Computed values

InAl₅N₄As₂ in #146, +2.4% biaxial strain parallel to (0001)
functional: r²SCAN
calculated bandgap: 1.19 eV

Al5P4Sb in R3m
functional: HSE06
calculated bandgap: 0.61 eV

calcium thioaluminate (CaAl₂S₄) in #166
functional: LDA
calculated bandgap: 1.43 eV
lab value: CaAl2S4 (Fddd): optical gap = 4.83 eV (at 13 K, by optical absorption, on a single crystal)

antimony sulfide bromide (SbSBr) in #156
functional: HSE06+D3(BJ)
calculated bandgap: 1.81 eV
lab value: SbSBr (Pnma): band gap = 2.2 eV (single crystal, photoconductivity spectrum)

Ag₂Ru₅ in #139, in the unit cell of Ag₂Cu₅
functional: HSE06
calculated bandgap: 0.00 eV

MgCu2SnSSe3 in Cm
functional: r2SCAN+rVV10
calculated bandgap: 0.31 eV

strontium zirconium trioxide (SrZrO₃) in #167
functional: HSE06
calculated bandgap: 5.27 eV

CdZrCu₄ in #216
functional: r²SCAN
calculated bandgap: 0.00 eV

Cs₂RbRhF₆ in #148, shear strain of +0.75% between the [112̄0] and [0001] directions
functional: PBEsol
calculated bandgap: 2.13 eV

Ag₂HgGeTe₄ in #82
functional: HSE06
calculated bandgap: 0.57 eV

1T-palladium diselenide, shear strain of +0.75% between the [0001] and [11̄00] directions
functional: HISS
calculated bandgap: 0.00 eV
lab value: unstrained PdSe2 (Pbca): band gap = 0.4 eV (powder, resistivity)

Ba₄RhAsBrCl in #10
functional: HSE06
calculated bandgap: 1.20 eV

Hf₃Se₄Te₂ in #12
functional: optB88-vdW
remark: doubtful: so small a gap may close between the k-points
calculated bandgap: 0.05 eV

Li₂Mg₂TlGaO₆ in #5, under biaxial strain of +1.5% in the (001) plane, other dimensions fixed
functional: r²SCAN
calculated bandgap: 2.11 eV

TiSi₃C₄ in #160, 4 GPa
functional: HSE06
calculated bandgap: 1.84 eV

Na₃TeF in #221, under biaxial strain of -2.4% in the (001) plane, other dimensions fixed
functional: HSE12+SOC
calculated bandgap: 3.64 eV

skippenite (Bi2Se2Te) in R-3m, at 1.5 GPa
functional: BLYP+D3(BJ)
calculated bandgap: 0.52 eV
lab value: Bi2Se2Te (alloy, R-3m) at ambient pressure: band gap = 0.25 eV (ARPES at 10-80 K)

ZrAuIn in #194
functional: rSCAN
calculated bandgap: 0.00 eV

WGeSi in #65
functional: r2SCAN+SOC
calculated bandgap: 0.00 eV

W in Pm-3n, +0.5% uniaxial strain along [110]
functional: HSEsol+SOC
calculated bandgap: 0.00 eV
lab value: unstrained W (β, Pm-3n): band gap = 0 eV (a metal, no gap)

Mg₂HfZr₃In₆ in #107, 4.5 GPa
functional: PBEsol
calculated bandgap: 0.00 eV

Sn2Sb2Te3Se2 in Cm
functional: HSE06
calculated bandgap: 0.00 eV

Li₂SiS₃ in #36
functional: GW (G0W0@HSE06)
calculated bandgap: 5.19 eV

gallium(II) oxide (GaO) in #44, uniaxial strain ∥ [010]: +0.5%
functional: LDA
calculated bandgap: 1.52 eV